First-principles data

rubidium hexafluoroantimonate [Fm-3m] / DFT (r2SCAN) / optical dielectric constant calculated with r2SCAN: 1.60
LaCuSiH [P4/nmm] / DFT (r2SCAN) / calculated energy gap: 0.0 eV
Sr2Cu3O5 [Cmmm] / DFT (r2SCAN) / mass per unit volume: 5.63 g/cc / ΔE vs. competing phases: 5 meV per atom / E_coh per atom: 4.65 eV/atom
Hg3O2Cl2 [P2_1/c] / DFT (r2SCAN) / V/N: 20 Å³/atom [experiment: volume = 19.73 Å³/atom (diffraction)]
Li2US3 [C2/m] / hybrid DFT (HSE06) / calculated direct band gap: 2.29 eV / mass per unit volume: 4.79 g/cc
Cs2MgTi5O12 [C2] / r2SCAN+rVV10 / magnetization M: 0.0 μB/atom
NiPt2B2 [P6_3/mmc] / DFT (r2SCAN) / mass per unit volume: 13.89 g/cc / ΔE vs. competing phases: 22 meV per atom / E_coh per atom: 5.93 eV/atom / DOS at E_F: 0.24 per eV per atom
SrMgMn2Ge2 [P4/nmm] / DFT (r2SCAN) / mass per unit volume: 4.64 g/cc / ΔE vs. competing phases: 59 meV per atom / E_coh per atom: 3.35 eV/atom
KNp2Se6 [Immm] / r2SCAN+rVV10 / mass per unit volume: 6.53 g/cc / ΔE vs. competing phases: -32 meV per atom / E_coh per atom: 4.40 eV/atom / DOS at E_F: 0.38 per eV per atom
MgVCl4 [P2/m] / r2SCAN linear response, Monte Carlo / T_N (linear response): 227 K
zinc dihydroxide [P2_1] / r2SCAN+rVV10 / ΔE vs. competing phases: 29 meV per atom
orthorhombic perovskite CeMnO3 / DFT (PBE) / magnetization M: 0.7 μB/atom